DFT results

At the hybrid DFT (HSE06) level, Al2TaTi (space group P2/m) shows a lowest optical phonon at the zone centre (negative if imaginary) of 108.5 cm⁻¹.
At the HLE17 level, strontium selenate (SrSeO4) (space group I41/a) (-1.5% biaxial strain in the (001) plane) shows a calculated smallest direct gap of 4.518 eV.
According to DFT (r2SCAN), IrScLiP (space group F-43m) has a volume of 14.0 Å³/atom.
At the DFT (PBEsol) level, Zn2Sn2AsBiSb2 (space group C2) shows a density of states within about 0.4 eV of the Fermi level of 0.080 states/eV per atom, a highest zone-centre vibration of the computed cell of 230.7 cm⁻¹ and an energy of mixing from Zn2Sn2AsSb3 and Zn2Sn2AsBi3 in the C2 structure of -1.740 meV/atom.
At the r2SCAN+D3(BJ) level, Lu2Y2GaN5 (space group R-3m) (remark: without LO-TO splitting) shows a highest zone-center phonon frequency of 611 cm-1.
According to DFT-LDA, CuInSiTe4 (space group I-4) has a hole mass (harmonic mean over directions) of 0.213 m_e.
At the r2SCAN-L level, VTi5C6 (space group P-3m1) shows a density of states within about 0.4 eV of the Fermi level of 0.233 states/eV per atom.
According to hybrid DFT (HSE06), Cr3Ru (space group Immm) has a volume of 11.8 Å³/atom.
At the PET-OMat-S (machine-learned potential) level, Zr2N2Se (space group P-3m1) shows a mean lattice thermal conductivity at 300 K of 13.96 W/(m K), a lattice thermal conductivity across the c axis at 300 K of 16.46 W/(m K), a lattice thermal conductivity along the c axis at 300 K of 8.962 W/(m K) and a mean lattice thermal conductivity at 300 K with a single isotope of each element of 14.84 W/(m K).
According to SevenNet-l3i5+D3(BJ) (machine-learned potential), Ag2TeF6 (space group P-31m) has a lowest optical phonon at the zone centre (negative if imaginary) of -106.4 cm⁻¹.
At the DFT (r2SCAN) level, ZnFeLa2O6 (space group R-3) (at 10 GPa) shows a density of states within about 0.2 eV of the Fermi level of 0.132 states/eV per atom, a spin polarisation near the Fermi level of 99.97 % and a largest spin moment on one atom of 3.396 μB.
At the r2SCAN+D3(BJ)-ATM level, TiZrSr2O6 (space group C2/m) shows a mean electron effective mass of 0.76 m_e.
According to hybrid DFT (HSE06), CsInS2 (space group R-3m) has a calculated smallest direct gap of 3.016 eV.
At the DFT (r2SCAN) level, RhAu2Sc3 (space group P4/mmm) shows a density of 9.483 g/cm³, a mean distance to the nearest neighbour of 2.865 Å, a lattice constant a of 3.304 Å, a lattice constant c of 10.13 Å and a mean distance from the Rh site to its 8 nearest neighbours of 2.819 Å.
At the DFT (PBEsol) level, Cu6Ag2PtIr (space group Pm) shows a volume of 13.2 Å³/atom.
At the HSE12s level, AlCrF6 (space group R-3) shows a bulk modulus of 35 GPa.
At the r2SCAN+D3(BJ) level, rock-salt InSe (space group Fm-3m) shows a volume of 24.7 Å³/atom.
According to PBEsol+SOC, Al6Ir4NbTa (space group I4/mmm) has a calculated band gap of 0.00 eV.
According to hybrid DFT (HSE06), Pd2YLa (space group P4/mmm) has a calculated band gap of 0.00 eV.
At the DFT (r2SCAN) level, ScPtPd2 (space group P4/mmm) shows a resistivity times mean free path, ρλ (in the basal plane) of 13.40 10⁻¹⁶ Ω m² and a resistivity times mean free path, ρλ (along c) of 8.998 10⁻¹⁶ Ω m².
At the hybrid DFT (HSE06) level, Nb8NiRu3 (space group C2/m) shows a formation energy of -0.20 eV/atom.
According to DFT (PBEsol), NiAs-type BaO (space group P63/mmc) (-1% biaxial strain in the (10-10) plane) (remark: without LO-TO splitting) has a highest zone-center phonon frequency of 435 cm-1. When unstrained BaO (Fm-3m) is measured, the highest zone-centre phonon is 146 cm⁻¹ (infrared TO mode).
At the rSCAN level, Nb2TiN3 (space group P63mc) shows a calculated band gap of 0.00 eV.
According to AM05, Ag2SrS2 (space group P-3m1) has a volume of 21.5 Å³/atom.